How well do first-principles methods describe C8H7N3O3 (Cc)?

### Volume
| source | value | notes |
|---|---|---|
| r2SCAN+rVV10 | 9.67 Å³/atom | calculated |
| measured | 10.13 Å³/atom | 120 K, diffraction |